First-principles data

Within PBE, BaSm₂PdO₅ (space group No. 127) is found to have a ΔHf of -2.6 eV atom⁻¹.
Within r2SCAN, Li₂MnAgP₂ (space group No. 129) is found to have a ΔHf of -0.5 eV atom⁻¹.
Within r2SCAN, Ac2O2S (space group P-3m1) is found to have a cell volume per atom of 22 Å³/atom.
Measurements on Mn2(SO4)(OH)2 (C2/c) find a volume of 10.66 Å³/atom (diffraction). Within r2SCAN+U+rVV10, Mn₂(SO₄)(OH)₂ (space group No. 15) is found to have a cell volume per atom of 11 Å³/atom.
Within r2SCAN, LaNiH₇ (space group No. 194) is found to have a magnetization M of 0.0 μB/atom.
Within PBE, Mg₂Cu (space group No. 70) is found to have a compression modulus of 56 GPa.
Within PET-OMATPES, in a cluster expansion on structures that the potential relaxed and DFT didn't, Ta₄V₂N₃ (space group No. 12) (pair: Ta V) is found to have a disordering temperature from a cluster expansion fitted to a machine-learning potential of 390 K, a complete disordering temperature (MLIP-based cluster expansion) of 397 K, a fraction of antisite defects at 1000 K (ML potential cluster expansion) of 66.7 % and an E_ord (MLIP-CE) of 16 meV atom⁻¹.
NaLuPb (space group No. 194) was studied in r2SCAN, where its magnetization M equals 0.0 μB/atom.
ScCoH₆ (space group No. 166) was studied in r2SCAN, where its calculated density equals 3.55 g/cm³ and its cohesive energy equals 3.09 eV atom⁻¹.
NaErO₂ (space group No. 15) was studied in HSE06 (remark: 4f levels left out), where its calculated smallest direct gap equals 6.03 eV.
GdPb8Ge (space group Cmcm) was studied in r2SCAN, where its cell volume per atom equals 30 Å³/atom.
AgPtF₆ (space group No. 2) was studied in r2SCAN, where its maximum local magnetic moment equals 0.49 μ_B, its μ_0M_s equals 0.11 T and its magnetic energy difference ΔE = E_other − EFM (lowest-energy other order) equals 3 meV per magnetic atom.
SrYbSi₂P₄ (space group No. 5) was studied in r2SCAN+rVV10, where its magnetization M equals 0.0 μB/atom.
Within r2SCAN, OsInGa₂ (space group No. 14) is found to have a cell volume per atom of 19 Å³/atom.
Zr₄CdZn₂ (space group No. 65) was studied in r2SCAN, where its magnetization M equals 0.0 μB/atom.
BPO4 (space group P-43n) was studied in r2SCAN, where its magnetization M equals 0.0 μB/atom.